Calculated properties

DFT (PBEsol) run on orthorhombic PbCl₂, substitutional indium impurity at the lead site (In(Pb)), 1 in 8 finished: net spin magnetization integrated over the cell = 0.999 μ_B, maximum local spin moment = 0.390 μ_B
PBE+D3(BJ) run on NbSn₂S₄Se₂ (P3m1), neutral sulfur antisite on the selenium site (S(Se)) (next to 3 Nb), 36-atom cell finished: DOS near E_F (about ±0.4 eV) = 0.257 states/eV per atom
PW91 run on Zr₂Ag (I4/mmm), (001) face, 11.9 Å film (remark: doubtful: it includes the strain energy of another functional's geometry) finished: surface energy σ = 2.24 J/m2
DFT-LDA run on Ta₃W₃Al₂ (R32) (remark: doubtful: it includes the strain energy of another functional's geometry) finished: formation enthalpy = -0.12 eV per atom
PET-OMat-S (machine-learned potential) run on ordered InP₀.₂₅Sb₀.₇₅ (Pmm2), neutral indium vacancy (V(In)) (next to 1 P and 3 Sb), 32-atom cell, from the pure elements finished: E_f = 2.38 eV
DFT (PBE) run on orthorhombic Bi₂Se₃ (Pnma) finished: V/N = 30.3 Å^3/atom; vs measured: volume 28.11 Å³/atom (diffraction)
r2SCAN meta-GGA run on FeMnSSe (R3m), (112̄0) face, 3.5 Å film (remark: doubtful) finished: work function = 4.89 eV
PBE+D3(BJ) run on ordered Ba₀.₅Ca₀.₅Si₂ (C222₁) (remark: doubtful: it includes the strain energy of another functional's geometry) finished: formation enthalpy = -0.38 eV per atom
DFT-LDA run on Cs₂Ge₂Cl₃Br₃ (Cm) finished: mean shortest distance from Cl to any other atom = 2.449 Å
DFT (PBEsol) run on Hf3ZrO8 (P2/m) finished: unit cell dimension a = 4.822 Å, b-axis lattice constant = 3.209 Å, cell length c = 9.644 Å
r2SCAN meta-GGA run on CoCuGe₂ (Pmn2₁), (100) face, 3.5 Å film finished: surface energy σ = 1.24 J/m2
r2SCAN meta-GGA run on C15 Laves phase TaV₂ finished: unit cell dimension a = 7.101 Å; vs measured: a = 7.16 Å (MgCu2 type, neutron diffraction)
DFT (PBEsol) run on hexagonal close-packed Pd, (0001) face, 6.8 Å film finished: DOS near E_F (about ±0.2 eV) = 2.286 states/eV per atom
PBE+D3 run on RbKAl2F8 (Cmmm), Ga substituting for Al, 1 in 4 finished: calculated width of the largest electronic gap close to E_F = 6.475 eV, calculated E_gap (HOMO-LUMO) = 6.475 eV
vdW-DF-C09 run on NbP (I4₁md), (110) face, 7.0 Å film finished: work function = 3.93 eV
DFT (PBEsol) run on SnSi₅C₆ (P3m1), neutral silicon vacancy (V(Si)) (site 2 of 5), 48-atom cell finished: average outward movement of the atoms coordinating the defect site = 0.259 Å, maximum change in position of a host atom = 0.307 Å
PBE+D3(BJ) run on SnPtS₂Se₂ (P2/m), sheet, 2 layers finished: cleavage energy E_cl = 0.44 J/m2
SevenNet-0 (machine-learned potential) run on ScNi₂ (Fd3̄m), substitutional lutetium impurity at the scandium site (Lu(Sc)), 1 in 8 finished: substitution energy E_sub = 0.06 eV
DFT (PBEsol) run on 6R-CaSi₂ (R3̄m), substitutional gallium impurity at the silicon site (Ga(Si)) (site 1 of 2), 1 in 16 finished: DOS near E_F (about ±0.4 eV) = 0.181 states/eV per atom
r2SCAN meta-GGA run on half-Heusler MnNiAs, (110) face, 10.0 Å film finished: work function = 4.55 eV
DFT-LDA run on Ga₂Al₂SbAs₃ (R3m), (112̄0) face, 10.4 Å film finished: calculated direct band gap = 0.861 eV
rVV10 run on Si2GeN4 (P21/m), (010) surface, 7.5 Å film (remark: doubtful: it includes the strain energy of another functional's geometry) finished: surface energy σ = 2.59 J/m2
DFT (PBE) run on L10 FePt (P4/mmm), (110) surface, 11.4 Å film finished: DOS near E_F (about ±0.2 eV) = 0.802 states/eV per atom, maximum local spin moment = 3.120 μ_B
r2SCAN meta-GGA run on ZrTiSi2 (P21/m), (010) surface, 3.7 Å film finished: work function = 4.04 eV
rev-vdW-DF2 run on WMo₅ (C2/m), (100) face, 3.8 Å film finished: work function = 4.43 eV
DFT (PBE) run on L12 PtCu₃, (111) face, 4.3 Å film (remark: doubtful) finished: DOS near E_F (about ±0.2 eV) = 0.459 states/eV per atom
PET-OMat-S (machine-learned potential) run on LiAgSe (P2₁) finished: bulk elastic modulus = 35 GPa
PBE+D3(BJ) run on tetragonal SnO, sheet, 1 layer finished: electron affinity = 2.36 eV; vs measured: SnO (P4/nmm): electron affinity 3.8 eV (printed film about 4 nm thick, UPS)
PBE+D4 run on GaSb, (11-20) film, about 8 Å thick finished: valence band maximum below the vacuum level = 4.68 eV
DFT (PBE) run on In₂Al₂SbPAs₂ (Pm) finished: V/N = 27.1 Å^3/atom
DFT (PBE) run on Li₂TaNbO₆ (R3), neutral niobium antisite on the tantalum site (Nb(Ta)), 40-atom cell finished: average outward movement of the atoms coordinating the defect site = -0.002 Å, maximum change in position of a host atom = 0.036 Å
vdW-DF-C09 run on NiAu (C2/m), (001) face, 4.3 Å film finished: DOS near E_F (about ±0.2 eV) = 1.532 states/eV per atom, degree of spin polarisation around E_F = -71.61 %, maximum local spin moment = 0.556 μ_B